Simulation summary

According to rigid-ion Morse (force field), ZnSnO3 (zinc metastannate) (C2/m, no. 12) (uniaxial [001] strain of +4.5%) has a volume of 12.2 Å³ per atom. According to LDA, trigonal tellurium has a volume of 31.3 Å³ per atom. As measured, Te (P3221) has a volume of 33.94 Å³/atom (diffraction). According to MACE-MPA-0 (machine-learned potential), Ti2HfBa3O9 (Cm, no. 8) (-0.75% equibiaxial strain in (001)) has a volume of 13.7 Å³ per atom. At the SevenNet-l3i5+D3(BJ) (machine-learned potential) level, ordered In0.5Sc0.5N (P-4m2, no. 115) shows a volume of 14.9 Å³ per atom.